Compound  Symmetry  System  Theory  Theoretical band gap [eV]  lab value
ordered In0.6Ga0.4P0.8As0.2  Imm2, no. 44  under biaxial strain of -1.5% in the (001) plane, other dimensions fixed  PBEsol  0.66  -
Co10SiGe  C2/m  -  HSE06  0.00  -
AlGa2PAs2  I-4m2  -  r2SCAN+D3(BJ)  1.80  -
LuP2Ru2  I4/mmm, no. 139  -  PBEsol+DMFT  0.00  -
Zr4InB2Se  P-6m2  -  HSE06  0.00  -
AlB4N5  Imm2, no. 44  -  HSE06  4.69  -
ordered Ga0.8In0.2N  Immm, no. 71  -  r²SCAN  0.93  Ga0.8In0.2N (alloy, P63mc): band gap 2.58 eV (film, 51 nm, band-edge photoluminescence peak)
AgAuRb2Se2  C2/m, no. 12  -  HSE06  2.45  -